Compound  Symmetry  System  Theory  Remark  Result  experimental value
antifluorite Na2Te  -  -  r2SCANh  -  ΔH_f -1.16 eV atom⁻¹  formation enthalpy = -343.2 kJ/mol
CsSbS2  P21/c  structure relaxed with r2SCAN+rVV10  GLLB-SC  -  calculated E_gap 3.20 eV  -
Ni3Sn4  C2/m  -  HSE06, corrected for spin-orbit coupling  -  ΔH_f -0.25 eV atom⁻¹  formation enthalpy = -177.3 kJ/mol, or -0.2625 eV/atom
Cs2NaBiCl6  Fm-3m  -  B3LYP  -  mean atomic volume 34.5 Å^3/atom  volume = 31.87 Å³/atom (298 K, diffraction)
rock-salt SrS  Fm-3m  -  revPBE  -  ΔH_f -2.10 eV atom⁻¹  formation enthalpy = -472.4 kJ/mol, or -2.448 eV/atom (298 K)
H3PO4  P21/c  -  r2SCAN+rVV10  -  mean atomic volume 9.4 Å^3/atom  volume = 9.12 Å³/atom (295 K, diffraction)
Mg2Cu  Fddd  -  r2SCAN0  -  mean atomic volume 17.9 Å^3/atom  volume = 18.22 Å³/atom (diffraction)
C15 HfZn2  Fd-3m  -  PBEsol  -  m_spin(Hf) 0.34 μB  -
chalcopyrite CdGeP2  I-42d  -  AM05  -  ΔH_f -0.10 eV atom⁻¹  formation enthalpy = -97.2 kJ/mol
IrS2  Pnma  -  PBE  -  cell parameter a 20.033 Å; unit-cell parameter b 3.609 Å; lattice parameter c 5.681 Å  a = 19.791, b = 3.567, c = 5.624 Å (diffraction, on the paper's own axes)
B2 CoAl  Pm-3m  -  r2SCAN+D4  -  m_spin(Co) 0.56 μB  -
rutile MnF2  P42/mnm  -  HSE06  of the electrons alone, at long wavelengths  RI 1.51; birefringence δ 0.0269  refractive index = 1.476 (rutile, single crystal), size of the birefringence = 0.029 (at 632 nm)
kagome-staircase Ni3V2O8  -  -  HSE06+D3  D3 may have made this false  calculated direct band gap 4.13 eV  band gap = 2.29 eV (Kagome staircase, single crystal, 300 K, optical absorption)
zinc-blende BP  F-43m  -  BLYP  -  second-order elastic constant C33 328 GPa; second-order elastic constant C44 178 GPa; second-order elastic constant C66 178 GPa  C44 = 160 GPa (zincblende, 298 K, Brillouin scattering)
antifluorite K2Te  -  -  LDA  -  ΔH_f -1.04 eV atom⁻¹  -
Mn2SiO4  Pnma  -  LDA  -  compressional wave velocity v_p 6.69 km s⁻¹; transverse acoustic velocity 3.23 km s⁻¹; Debye temperature T_D 486 K  longitudinal speed of sound = 6.988 km/s (olivine, single crystal, 298 K, Hill average of single-crystal constants, resonance), transverse speed of sound = 3.636 km/s (olivine, single crystal, 298 K, Hill average of single-crystal constants, resonance), Debye temperature = 535.2 K (olivine, single crystal, 298 K, from elastic constants, Hill average of single-crystal constants, resonance)
L12 ZrRh3  Pm-3m  -  r2SCAN+D3  -  mean atomic volume 15.0 Å^3/atom  volume = 15.06 Å³/atom (diffraction)
olivine Tm2ZnS4  -  -  PBE  -  cell parameter a 13.394 Å; unit-cell parameter b 7.799 Å; lattice parameter c 6.292 Å  a = 13.308, b = 7.769, c = 6.285 Å (diffraction, on the paper's own axes)
wurtzite ZnS  P63mc  -  r2SCAN+D3  of the electrons alone, at long wavelengths  RI 2.32; birefringence δ 0.0240  ZnS (phase not stated): refractive index = 2.4 (Ag-activated); ZnS (wurtzite, P63mc): size of the birefringence = 0.02
Nb2AlC MAX phase  P63/mmc  -  optB88-vdW  -  ΔH_f -0.56 eV atom⁻¹  -
NdScO3  Pnma  -  r2SCAN0  -  ion-clamped dielectric constant 4.05  -
cubic GeTe  Fm-3m  -  B3LYP  -  mean atomic volume 28.9 Å^3/atom  volume = 26.81 Å³/atom (diffraction)
skutterudite CeOs4P12  -  -  PBE  -  mean atomic volume 15.7 Å^3/atom  -
CuCrO2  R-3m  -  revTPSS  -  mean atomic volume 10.7 Å^3/atom  volume = 10.91 Å³/atom (diffraction)
half-Heusler TiPtSn  F-43m  on the r2SCAN structure  diffusion Monte Carlo  -  atomization energy per atom 5.27 eV atom⁻¹  -
Fe2MnGa  Fm-3m  -  revTPSS  in its own antiferromagnetic order  net spin moment 0.00 μ_B/atom  -
lawrencite (FeCl2)  -  -  rev-vdW-DF2  -  mean atomic volume 20.5 Å^3/atom  volume = 21.91 Å³/atom (diffraction)
Pb2Nb2O3(SeO3)4  C2/c  -  r2SCAN+D3  -  cell parameter a 26.584 Å; unit-cell parameter b 6.996 Å; lattice parameter c 7.663 Å; angle β between lattice vectors a and c 94.30 degrees  -
Ba2ZnSi2O7  C2/c  -  r²SCAN  -  ion-clamped dielectric constant 2.99  -
chalcopyrite ZnSnP2  I-42d  -  PBE0  of the electrons alone, at long wavelengths  RI 3.06; birefringence δ 0.0138  -
WB4  P63/mmc  -  r²SCAN  -  ΔH_f -0.24 eV atom⁻¹  -
CaAl4O7  C2/c  -  optB88-vdW  -  mean atomic volume 12.6 Å^3/atom  volume = 12.43 Å³/atom (diffraction)